Q: What does DFT-HSE06 give for D019 Ti3Al?
A: The volume is 16.4 Å³/atom.
Experimentally, it has a volume of 16.72 Å³/atom (300 K, diffraction).